Calculated properties

rock salt yttrium phosphide in #225 by GGA-PBE -> volume 22.8 Å³/atom; vs experimental value: volume = 22.69 Å³/atom (diffraction)
AgNiPCl in #160 by SevenNet-0 (machine-learned potential) -> volume 16.4 Å³/atom
ScB3N4 in Pmm2 by PBE+D3(BJ) -> volume 10.6 Å³/atom
AlB2-type tantalum diboride in #191, ε_biax = +1.5% in the (0001) plane by PET-OMat-S (machine-learned potential) -> volume 9.4 Å³/atom; vs experimental value: unstrained TaB2 (P6/mmm): volume = 8.93 Å³/atom (diffraction)
rhombohedral molybdenum disulphide by vdW-DF-C09 -> volume 17.3 Å³/atom; vs experimental value: volume = 17.68 Å³/atom (diffraction)
cubic perovskite barium zirconate, ε_biax = -1.5% in the (001) plane by rigid-ion Morse (force field) -> volume 14.4 Å³/atom; vs experimental value: unstrained BaZrO3 (Pm-3m): volume = 14.73 Å³/atom (diffraction)
CaPbHfTiO₆ in #6, at 12 gigapascals by LAK (remark: doubtful: the cells may differ in a second way, such as a distortion that only some of them made, so their differences needn't come from the stated change) -> volume 12.3 Å³/atom
GaAlS₃ in #12 by GGA-PBEsol -> volume 18.9 Å³/atom
Ga₅AlN₅P in #8 by GGA-PBEsol -> volume 12.7 Å³/atom
K2SrH2Br2 in P4/mmm by PBEsol+D3 -> volume 30.5 Å³/atom
indium(III) oxide in #12 by GGA-PBE -> volume 13.8 Å³/atom; vs experimental value: In2O3 (R-3c): volume = 12.61 Å³/atom (diffraction)
chromium nitride in #187 by GGA-PBE -> volume 8.1 Å³/atom; vs experimental value: CrN (Fm-3m): volume = 8.92 Å³/atom (diffraction)
TiNbC₂ in #123, ε_biax = +4.5% in the (001) plane by SevenNet-l3i5 (machine-learned potential) -> volume 11.8 Å³/atom
ordered Ni₂Si₀.₅Ge₀.₅ in #187 by PET-OMat-S (machine-learned potential) -> volume 11.4 Å³/atom
w-boron nitride, ε_biax = +1.5% in the (0001) plane by r²SCAN -> volume 6.1 Å³/atom; vs experimental value: unstrained BN (F-43m): volume = 5.91 Å³/atom (diffraction)
VSi₅C₆ in #115, at 7.5 gigapascals by GGA-PBEsol -> volume 10.2 Å³/atom
TiWRuAl₂ in #107 by MACE-MPA-0 (machine-learned potential) -> volume 15.0 Å³/atom
ordered MgPbTe₀.₅Se₁.₅ in #160 by GGA-PBEsol -> volume 33.8 Å³/atom
orthorhombic perovskite BTO, +3% [100] uniaxial strain by MACE-MPA-0 (machine-learned potential) -> volume 13.5 Å³/atom; vs experimental value: unstrained BaTiO3 (Amm2): volume = 12.85 Å³/atom (diffraction)
1T-hafnium diselenide by rev-vdW-DF2 -> volume 24.9 Å³/atom
AuRuC2O6 in R-3 by GGA-PBE -> volume 11.5 Å³/atom
VTaCSi in R3m, +1.2% biaxial strain in the (0001) plane by GGA-PBE -> volume 13.1 Å³/atom
ordered MnS₀.₅Te₀.₅ in #8 by MACE-MPA-0 (machine-learned potential) (remark: doubtful: it relaxed to a cell whose proportions differ from the given one's by over 8%) -> volume 27.5 Å³/atom
WSiC₂ in #186, +1.5% [112̄0] uniaxial strain by CHGNet 0.3.0 (machine-learned potential) -> volume 11.6 Å³/atom